{"compound": "YScGa2O6", "space_group": "R3, No. 146", "method": "MACE-MPA-0 (machine-learned potential)", "cell volume per atom [Å^3/atom]": 11.7}
{"compound": "Ga3SbTe6", "space_group": "R3m, No. 160", "method": "LDA", "cell volume per atom [Å^3/atom]": 27.0}
{"compound": "cubic Laves phase ScFe2", "method": "GGA-PBE", "cell volume per atom [Å^3/atom]": 14.0, "experiment": "volume 14.53 Å³/atom (diffraction)"}
{"compound": "NaAg2", "space_group": "Fd-3m", "system": "at 2.5 GPa", "method": "GGA-PBEsol", "cell volume per atom [Å^3/atom]": 19.4, "experiment": "NaAg2 (Fd-3m) at ambient pressure: volume 20.72 Å³/atom (diffraction)"}
{"compound": "CoCrTe4", "space_group": "P21/c, No. 14", "method": "GGA-PBEsol", "remark": "doubtful", "cell volume per atom [Å^3/atom]": 21.1}
{"compound": "CsCl-type YZn", "method": "GGA-PBEsol", "cell volume per atom [Å^3/atom]": 21.8, "experiment": "volume 22.56 Å³/atom (diffraction)"}
{"compound": "W2SSe3", "space_group": "C2/m, No. 12", "method": "PET-OMat-S+D3(BJ) (machine-learned potential)", "cell volume per atom [Å^3/atom]": 19.4}
{"compound": "TiMoS4", "space_group": "P-6m2, No. 187", "system": "-1.5% biaxial strain in the (0001) plane", "method": "PBE+D3(BJ)", "cell volume per atom [Å^3/atom]": 17.3}
{"compound": "disilicon dinitride oxide", "space_group": "Cmc21, No. 36", "system": "-2% uniaxial strain along [100]", "method": "PET-OMat-S (machine-learned potential)", "cell volume per atom [Å^3/atom]": 12.0, "experiment": "unstrained Si2N2O (Cmc21): volume 11.81 Å³/atom (diffraction)"}
{"compound": "B13C2", "space_group": "R-3m, No. 166", "system": "at 8 GPa", "method": "PET-OMAD-S (machine-learned potential)", "cell volume per atom [Å^3/atom]": 7.1}
{"compound": "CsBiO2", "space_group": "P4mm, No. 99", "method": "LDA", "cell volume per atom [Å^3/atom]": 21.4}
{"compound": "Cd3STe2", "space_group": "Cm, No. 8", "system": "+2.4% biaxial strain in the (001) plane", "method": "Stillinger-Weber (force field)", "cell volume per atom [Å^3/atom]": 31.6}
{"compound": "LuTaO4", "space_group": "P-4m2", "system": "at 4 GPa", "method": "PET-OMat-S (machine-learned potential)", "cell volume per atom [Å^3/atom]": 11.0, "experiment": "LuTaO4 (P2/c) at ambient pressure: volume 11.92 Å³/atom (diffraction)"}
{"compound": "MnCoPdNi", "space_group": "Pmmm, No. 47", "system": "+1% biaxial strain in the (001) plane", "method": "GGA-PBEsol", "cell volume per atom [Å^3/atom]": 12.1}
{"compound": "rhombohedral KNbO3", "space_group": "R3m", "system": "-1% uniaxial strain along [11-20]", "method": "CHGNet 0.3.0 (machine-learned potential)", "cell volume per atom [Å^3/atom]": 13.7, "experiment": "unstrained KNbO3 (P4mm): volume 12.98 Å³/atom (diffraction)"}
{"compound": "BaCaAu2Si2", "space_group": "Pmm2", "method": "GGA-PBEsol", "cell volume per atom [Å^3/atom]": 24.3}